Computed values

ordered Cs0.5Rb0.5SnI3 [P4/mmm]
functional: PBE
calculated bandgap energy: 0.19 eV
experimental value: Cs0.5Rb0.5SnI3 (alloy, Pnma): band gap = 1.5 eV (film, photoluminescence peak)

ordered Hf0.25Zr0.75O2 [Pmm2], -3% (001) biaxial strain
functional: HSE06@PBE
calculated bandgap energy: 6.31 eV

cubic SrTiO3 [Pm-3m], +1.5% uniaxial strain along [111]
functional: GW (G0W0 from PBE)
calculated bandgap energy: 3.34 eV
experimental value: unstrained SrTiO3 (cubic perovskite, Pm-3m): band gap = 3.2 eV

K3P [P63/mmc]
functional: GW (G0W0 from PBE)
calculated bandgap energy: 0.48 eV

Mg2GeO2S2 [Cm]
functional: HSE06@PBE
calculated bandgap energy: 2.16 eV

LaSnAlTiO6 [F-43m], -3.6% uniaxial strain parallel to [001]
functional: LDA (VWN)
calculated bandgap energy: 1.66 eV

ordered CuGa0.5Al0.5O2 [P-3m1]
functional: MS2
calculated bandgap energy: 1.29 eV
experimental value: CuGa0.5Al0.5O2 (alloy, R-3m): band gap = 2.84 eV (optical absorption)

SrH2 [Pnma], at the lattice parameters of BaH2
functional: LDA
calculated bandgap energy: 2.80 eV

BaSb2O6 [P-31m], (0001) plane strained biaxially by +2.4%, remaining dimensions unchanged
functional: PBE
calculated bandgap energy: 2.41 eV

ordered Ni2In0.5Ga0.5Sn [Pmmm]
functional: PBE
calculated bandgap energy: 0.00 eV

B3NSb2 [P3m1]
functional: HSE06
calculated bandgap energy: 0.00 eV

Si5CGe4 [R3m], +2% uniaxial strain parallel to [1-100]
functional: r2SCAN
calculated bandgap energy: 0.00 eV

TiZr2S6, 2D sheet, in-plane uniaxial ε = +2.4%, ⊥ shortest lattice translation, other dimensions kept constant
functional: LDA (VWN)
calculated bandgap energy: 0.56 eV

Ni2PI [Cm], (001) plane strained biaxially by +3.6%, remaining dimensions unchanged
functional: PBE
calculated bandgap energy: 0.00 eV

In5AlAs6 [Immm]
functional: PBEsol
calculated bandgap energy: 0.00 eV

Cr [Im-3m], under 6 GPa pressure
functional: r2SCAN
calculated bandgap energy: 0.00 eV
experimental value: Cr (Im-3m) at ambient pressure: band gap = 0 eV (a metal, no gap)

ordered ScIn0.5Ga0.5O3 [P-3m1], +2% (0001) biaxial strain
functional: GW (G0W0 from PBE)
calculated bandgap energy: 3.07 eV

Y2V2AlSb [Amm2]
functional: PBE
remark: not the ground state
calculated bandgap energy: 0.00 eV

Ge9SnSi2 [Cm], +4.5% uniaxial strain along [010]
functional: optB88-vdW
calculated bandgap energy: 0.00 eV

Zn3SSe2 [P3m1]
functional: GW (G0W0 from PBE)
calculated bandgap energy: 2.49 eV

alpha-NaAlO2 [R-3m]
functional: HSE06@PBE
calculated bandgap energy: 7.13 eV

SnCSi2O8 [Cmmm]
functional: PBE
calculated bandgap energy: 1.95 eV

PbCd2Te3 [Imm2]
functional: PW91
calculated bandgap energy: 1.18 eV

TiSiC2 [P3m1], +1.6% (11-20) biaxial strain
functional: HSE06
calculated bandgap energy: 1.71 eV